Calculations on YZrTaV intermetallic in Pmm2 with DFT-PBEsol yield a density of states within about 0.2 eV of the Fermi energy of 1.076 states/eV per atom and an average v$_{F}$ of 2.989 10⁵ m/s.

Calculations on Ti$_{6}$Ni$_{7}$Ga$_{16}$ intermetallic in Fm-3m with PET-OMat-S (machine-learned potential) yield a volume per atom of 14 Å^3/atom.

Calculations on ScAlO3 in R32 with DFT (LDA) yield a calculated minimum direct band gap of 4.348 eV.

Calculations on tetraindium tritelluride in R-3m with r²SCAN+rVV10 yield a formation energy per atom of -0.3 eV per atom. In experiments on In4Te3 (Pnnm), the formation enthalpy is -0.3487 eV/atom (powder, 298.15 K, bomb calorimetry of the reaction with Te to InTe).

Calculations on RuPtMn$_{2}$ intermetallic in F-43m (on the lattice of FePtMn2) with WC (remark: doubtful) yield a calculated band gap E$_{g}$ of 0.0 eV.

Calculations on barium yttrium niobate in Fm-3m (+2% biaxial strain in the (111) plane, other dimensions held) with LAK (remark: doubtful: the result may have an error that comes from the set-up or the analysis) yield a directionally averaged hole effective mass (harmonic mean) of 1.610 m_e.

Calculations on Cu2SnS3 in Cm (Cm order) with revTPSS yield a density of states within about 0.4 eV of the Fermi energy of 0.339 states/eV per atom.

With DFT-PBE, we obtain for lithium zirconium molybdenum oxide (Li$_{2}$ZrMoO$_{6}$) in R3 a lattice constant a of 5.222 Å, a length of lattice vector c of 14.03 Å, a mass density of 4.467 g/cm^3, an average nearest-neighbor distance ⟨d$_{NN}$⟩ of 1.948 Å, a shortest Zr–neighbor distance in the first coordination shell of 1.996 Å and a maximum distance from Zr to its first-shell neighbors of 1.996 Å.